crystal  space group  case  functional  remark  result  experimental value
GeS₂  Pa-3  -  DFT (PBEsol)  -  mean density of states in a window of roughly ±0.4 eV centred on EF 0.409 states/eV per atom  -
Cs₂HgS₂  Pbam  -  MACE-MPA-0 (machine-learned potential)  -  V/N 39.0 Å³/atom  -
zinc-blende ZnS  -  ε_biax = -2.4% in the (001) plane  DFT-LDA  without LO-TO splitting  highest-frequency Γ mode without LO–TO splitting 311 1/cm  unstrained ZnS (F-43m): highest zone-centre phonon 277 cm⁻¹ (Raman scattering at room temperature)
Ti₃W₃Sb₂  R32  -  PET-MAD-S 1.6 (machine-learned potential)  -  G_Hill 91.23 GPa; Hill Young's modulus EH 233.4 GPa; stiffness matrix element C11 299.3 GPa; stiffness matrix element C12 117.2 GPa; stiffness matrix element C13 120.5 GPa; stiffness matrix element C33 270.5 GPa  -
ordered Hf₀.₂₅Ti₀.₇₅Si  Pm  ε_biax = +1.5% in the (001) plane  DFT (PBEsol)  -  mean density of states in a window of roughly ±0.2 eV centred on EF 0.299 states/eV per atom; ΔE vs. the undeformed cell 5.760 meV per atom; mean in-plane stress (negative in compression) 4.200 GPa  -
PbSi₅C₃Ge₃  P3m1  -  SevenNet-0 (machine-learned potential)  doubtful: it relaxed to a cell whose proportions differ from the given one's by over 8%  stiffness matrix element C44 29.55 GPa  -
Li2BiGaO4  P-3m1  -  DFT (PBEsol)  -  wavenumber of the lowest-lying optical phonon at the Brillouin zone centre (negative if imaginary) -135.1 1/cm  -
Cs₂Se  P6₃/mmc  -  DFT (PBEsol)  -  calculated minimum direct band gap 2.041 eV  -
Co2Ge  Pnma  -2.25% uniaxial strain along [100], other dimensions held  DFT (PBE)  -  net magnetic moment μ 0.36 μB/atom  -
Sr₂TiSnO₆  Fm-3m  constrained to the Sr₂ZrSnO₆ lattice  DFT (PBEsol)  -  calculated bandgap 2.69 eV  -
LiInPI  R3m  constrained to the LiInPBr lattice  PBE+D3(BJ)  -  CBM effective mass 0.38 mₑ  -
TiPd5  F-43m  on the lattice of ZrPd5  optB88-vdW  -  mean density of states in a window of roughly ±0.2 eV centred on EF 0.825 states/eV per atom  -